Computed values

At the DFT (PBE) level, PtPdSiGe [Pmc2$_1$] (m/n superlattice, m = 1, n = 1) shows a mean density of states in a window of roughly ±0.4 eV centred on E$_F$ of 0.274 states/eV per atom.
According to rVV10, HfZrV2Si2Ge2 [Pmm2] (1 + 1 superlattice) has a mean density of states in a window of roughly ±0.4 eV centred on E$_F$ of 0.788 states/eV per atom.
According to WC, intermetallic Cu$_6$GaSn [P$\bar{6}$m2] (m/n superlattice, m = 1, n = 1) has a mean density of states in a window of roughly ±0.4 eV centred on E$_F$ of 0.297 states/eV per atom.
At the DFT (PBEsol) level, the strontium iron oxide SrFeO$_2$ [P4/mmm] shows a mean density of states in a window of roughly ±0.4 eV centred on E$_F$ of 0.470 states/eV per atom, a near-E$_F$ spin polarization of -60.43 % and a maximum site-projected spin moment of 2.718 μB. In experiments on it, the ordered moment is 3.6 μB (for Fe, at 10 K, by neutron diffraction, on a powder).